DFT results

1. rhombohedral Al2As4Ga3P in R3m: hybrid DFT (HSE06) (remark: without LO-TO splitting) ω_max(Γ) 389 1/cm
2. zinc-blende CdS in F-43m, -1% biaxial strain in the (110) plane: DFT-PBEsol (remark: without LO-TO splitting) ω_max(Γ) 240 1/cm; vs experimental value: CdS (F-43m): highest zone-centre phonon = 246 cm⁻¹ (film, 4.1 nm, 100 K, in situ resonant Raman)
3. orthorhombic CaMgO4Sr2 in Cmmm: DFT-PBEsol me* 0.34 m0
4. SnHgS2 in R3m: DFT-PBEsol (remark: without LO-TO splitting) ω_max(Γ) 294 1/cm
5. Zn3HgTe4 in R3m: DFT-PBEsol formation enthalpy -0.3 eV atom⁻¹
6. tetragonal Ag2GaInTe4 in I-4, under 8 GPa: hybrid DFT (HSE06) theoretical minimum vertical band gap 1.537 eV; vs experimental value: AgGa0.5In0.5Te2 (alloy, I-42d): band gap = 1.16 eV (film, 295 K, optical absorption edge)
7. rhombohedral Al4AsP2Sb in R3m, under 4 GPa: DFT-PBEsol (remark: without LO-TO splitting) ω_max(Γ) 450 1/cm
8. ScZrInGa in P4mm: DFT (r2SCAN) theoretical bandgap energy 0.0 eV